Calculated properties

According to MACE-MPA-0 (machine-learned potential), a 2D form of PbSnO2 (in-plane uniaxial ε = +0.5%, ⊥ shortest lattice translation) has a strain energy of 0.035 meV atom⁻¹ and a uniaxial stress as force per unit width (positive for tension) of 0.055 N/m.
According to DFT (r2SCAN), a 2D form of CrOCl (in-plane strain: +2.4%, biaxial) has an ionization energy of 6.6 eV.
At the DFT (PBEsol) level, a 2D form of CoPdBr4 (constrained to the CoNiBr4 lattice) shows an electron work function of 5.3 eV.
According to PET-OMat-S (machine-learned potential), spinel Al2CdSe4 has a heat of formation of -0.8 eV per atom.
According to DFT (PBE), wurtzite CdO in P6_3mc ((11-20) biaxial strain, ε_∥ = +3%, ε_⊥ = 0) has a lowest optical phonon frequency at Γ (imaginary shown as negative) of 51.93 1/cm.
At the DFT (PBEsol) level, Ag2PbGeTe4 in Ama2 (-0.8% biaxial strain parallel to (001)) (remark: doubtful: the gap is so narrow that the bands may be inverted) shows a harmonic mean of the directional hole effective masses of 0.158 mₑ.
According to DFT (PBE), CoAu2AgSn4 in P2/m has a mean atomic volume of 22 A^3/atom.
According to DFT (PBEsol), nickeline (NiAs) in P6_3/mmc (-1% biaxial strain parallel to (10-10)) has a mean atomic volume of 14 A^3/atom. Measurements on unstrained NiAs (P63/mmc) find a volume of 14.07 Å³/atom (diffraction).
According to DFT (PBEsol), Sn2Si6CGe7 in P3m1 has an average DOS within approximately ±0.4 eV of the Fermi level of 0.142 states/eV per atom.
According to DFT (r2SCAN), HfWC2 in R-3m (+1.2% biaxial strain parallel to (11-20)) has a lattice strain Δd/d_0 of the (11-20) planes of -0.685 %.
According to Stillinger-Weber (force field), wurtzite ZnS in P63mc (started as wurtzite) has an energy difference ΔE with respect to the R3m phase of 0.00 meV atom⁻¹.
According to MACE-MPA-0 (machine-learned potential), InAlO3 in Cm has a lowest optical phonon frequency at Γ (imaginary shown as negative) of 75.23 1/cm.
At the DFT (LDA) level, TiGe in F-43m (remark: without LO-TO splitting) shows a highest Γ-point phonon frequency of 260 1/cm.
According to DFT (PBE), SnO2 in P6222 (at 6 GPa) has a lattice parameter a of 5.289 Å, a crystallographic density D_x of 4.282 g cm⁻³, a mean nearest-neighbor separation of 1.928 Å and an avg. NN distance at the Sn site (4 neighbors) of 1.928 Å. As measured, SnO2 (rutile, P42/mnm) at ambient pressure has a density of 6.994 g/cm³.
At the HSE03 level, Sb2SeTe2 in C2/m (+0.5% biaxial strain parallel to (001)) shows a theoretical energy band gap of 0.2 eV. In experiments on unstrained Sb2SeTe2 (R-3m), the band gap is 0.34 eV (296 K, optical transmission).
According to PBE+D3, In2SeS in P-6m2 has a theoretical minimum vertical band gap of 0.517 eV.